crystal, symmetry, case, experiment, functional, remark, result
PdNi₂InSb, P3m1, biaxially strained by +2% in the (0001) plane, -, LAK, -, average DOS within approximately ±0.2 eV of the Fermi level 0.513 states/eV per atom
BaLaNO, Pca2₁, -, -, DFT (r2SCAN), -, calculated min. direct gap 1.503 eV
PdNi3Ge2, P4mm, -, -, mBEEF, -, enthalpy of formation -0.4 eV/atom
RbVBr₆, F-43m, -, -, TASK, doubtful, harmonic mean of the directional hole effective masses 1.695 m_e
CuPt-ordered GaP₀.₅As₀.₅, R3m, at p = 1 GPa, "GaP0.5As0.5 (alloy, F-43m) at ambient pressure: band gap = 2.0 eV (300 K)", HSE06@PBE, -, calculated E_gap 1.9 eV
PtAl3, P63/mmc, -, -, SCAN, doubtful, average DOS within approximately ±0.2 eV of the Fermi level 0.390 states/eV per atom
ordered Ti₀.₅Hf₀.₅N, R-3m, -, -, DFT (r2SCAN), -, volume per atom 11 A^3/atom
Cs₂KCrBrCl₅, I4mm, -, -, LAK, -, calculated E_gap 2.8 eV
Pu₂O₂S, P-3m1, [0001] axis strained uniaxially by +1.6%, -, WC, -, magnetic moment per atom 2.0 μB/atom
HfSnO₄, Pm, -, -, DFT-PBEsol, -, calculated density 8.628 g cm⁻³; mean distance to the closest neighbouring atom 2.037 Å; cell parameter a 3.729 Å; b-axis lattice constant 3.475 Å; lattice constant c 5.452 Å; cell angle beta (conventional cell) 100.3 deg
YAlCl₆, C2, biaxially strained by +1% in the (001) plane, -, PET-OMat-S+D3(BJ) (machine-learned potential), -, volume per atom 26 A^3/atom
MgAg₄P₂, P4₂/mnm, -, -, hybrid DFT (HSE06), doubtful: it includes the strain energy of another functional's geometry, enthalpy of formation -0.1 eV/atom
TaFeIrNi, Pmmm, -, -, vdW-DF-C09, -, magnetic moment per atom 0.4 μB/atom
Zn₂In₂GaGe, P1, biaxially strained by +1.6% in the (001) plane, -, DFT (r2SCAN), -, volume per atom 20 A^3/atom
HfSn₂S₄Se₂, P-3m1, -, -, r2SCAN+D3(BJ), -, strong-absorption onset (α = 10 μm⁻¹) 2.380 eV; reflectance R at λ = 589 nm 29.88 %; 589 nm refractive index 3.398; optical extinction coefficient at a wavelength of 589 nm 0.201; 193 nm refractive index 2.519; optical extinction coefficient at a wavelength of 193 nm 2.402
ZrRu₂Si₃, I4/mmm, -, -, optPBE-vdW, -, volume per atom 16 A^3/atom